Simulation summary

* LaTlS2 [R-3m], ordered, space group P2/m, 50% unlike pairs: MACE-MPA-0 (machine-learned potential) atomic volume 29.9 A^3/atom
* La2STeH2 [P-3m1]: DFT-PBEsol frequency of the lowest Γ-point optical mode (negative values denote imaginary frequencies) 97.70 cm^-1, ⟨ε_∞⟩ 9.038, direction-averaged n(0) 3.006
* ScHf4Tl5 [P4/mmm]: DFT-PBEsol atomic volume 21.5 A^3/atom
* ZrTiSe2Te2 [P-3m1]: r2SCAN+rVV10 mass per unit volume 5.711 g cm⁻³, mean NN distance 2.694 Å, cell length a 3.781 Å, c-axis length 25.93 Å, mean distance d_avg of the 6 nearest atoms from the Ti site 2.688 Å
* Ca4PbBi2O2 [Pmm2]: DFT-r2SCAN mass per unit volume 6.017 g cm⁻³, mean NN distance 2.574 Å, cell length a 4.680 Å, b-axis lattice constant 4.967 Å, c-axis length 9.706 Å, mean distance d_avg of the 2 nearest atoms from the Pb site 2.523 Å
* Sr3GeO5 [P-43m]: AM05 (remark: doubtful) hole conductivity effective mass (directional harmonic mean) 1.446 mₑ
* Pb4Po3Te [Pm-3m]: mBEEF E_form -0.30 eV/atom
* BaZnSi [P6_3/mmc]: DFT (LDA) bulk modulus B 54 GPa
* Si4H8N2S2 [C2/c], -1% biaxial strain in the (100) plane: DFT (LDA) effective mass of electrons 0.97 mₑ
* BaCuPS4 [I-4], +1.5% (001) biaxial strain: DFT-HSE06 ε_zz (z normal to the (001) plane) -2.810 %
* Cu7Ag2 [P-31m], sheared by +4.5% between the [0001] and [1-100] axes: MACE-MPA-0 (machine-learned potential) E_strained − E_unstrained 3.093 meV/atom, shearing stress 1.633 GPa
* Cs2PdF6 [Fm-3m]: PET-MAD-S 1.6 (machine-learned potential) atomic volume 20.3 A^3/atom; vs expt.: volume = 20.25 Å³/atom (diffraction)
* C8H26Al2N4 [P-1]: DSH theoretical lowest direct bandgap 7.289 eV
* NbCrPt6 [P4/mmm]: DFT-PBEsol (remark: doubtful) MCA energy (positive for easy-axis anisotropy) 0.163 meV/atom
* NbVSe5 [P4/nmm]: DFT-PBEsol atomic volume 26.6 A^3/atom
* RuIr2Ge [Fm-3m]: PET-OMat-S (machine-learned potential) frequency of the lowest Γ-point optical mode (negative values denote imaginary frequencies) -74.20 cm^-1